1. KBr<sub>2</sub> (C2/m, No. 12): HSE theoretical minimum direct band gap 3.28 eV
2. Na2LiPO4 (I-4): HSE theoretical minimum direct band gap 7.04 eV
3. LiCdInO<sub>3</sub> (Imm2, No. 44): HSE theoretical minimum direct band gap 2.96 eV
4. BaNH (I4mm, No. 107): HSE theoretical minimum direct band gap 2.71 eV
5. KTlAl<sub>2</sub>Te<sub>4</sub> (I-4, No. 82): HSE theoretical minimum direct band gap 2.90 eV, theoretical band gap in the presence of spin-orbit coupling 2.31 eV
6. C<sub>4</sub>H<sub>4</sub>O<sub>2</sub>N<sub>4</sub> (Fmmm, No. 69): HSE06+D3 theoretical minimum direct band gap 4.59 eV, D<sub>calc</sub> 1.79 g cm⁻³, decomposition energy ΔE<sub>d</sub> (compound minus competing phases) 134 meV/atom
7. Li<sub>3</sub>YPdBi<sub>2</sub> (R3m, No. 160): HSE theoretical minimum direct band gap 0.51 eV
8. RbScMo2O8 (P-3m1): r²SCAN theoretical minimum direct band gap 4.12 eV
9. NaInSeS (R3m, No. 160): HSE theoretical minimum direct band gap 2.28 eV, D<sub>calc</sub> 4.59 g cm⁻³, decomposition energy ΔE<sub>d</sub> (compound minus competing phases) 21 meV/atom
10. Cs<sub>2</sub>LiGaF<sub>6</sub> (Fm-3m, No. 225): HSE theoretical minimum direct band gap 8.47 eV
11. CsIn(CO3)2 (C2/c): r²SCAN theoretical minimum direct band gap 4.50 eV
12. K5H(CN2)2 (P4/ncc): HSE theoretical minimum direct band gap 5.15 eV
13. KSbTe<sub>2</sub> (R-3m, No. 166): r²SCAN+rVV10 theoretical minimum direct band gap 1.40 eV
14. SiOTe (Cmc2<sub>1</sub>, No. 36): HSE theoretical minimum direct band gap 3.10 eV
15. RaHgTeS (Cmc2<sub>1</sub>, No. 36): HSE theoretical minimum direct band gap 1.45 eV
16. cubic BaSnO<sub>3</sub> (Pm-3m, No. 221): HSE theoretical minimum direct band gap 3.05 eV, theoretical band gap in the presence of spin-orbit coupling 2.61 eV, D<sub>calc</sub> 7.21 g cm⁻³, decomposition energy ΔE<sub>d</sub> (compound minus competing phases) -27 meV/atom; vs expt.: smallest direct gap = 3.1 eV (cubic perovskite, single crystal, optical transmission), band gap = 2.99 eV (cubic perovskite, single crystal, 300 K, optical absorption), density = 7.24 g/cm³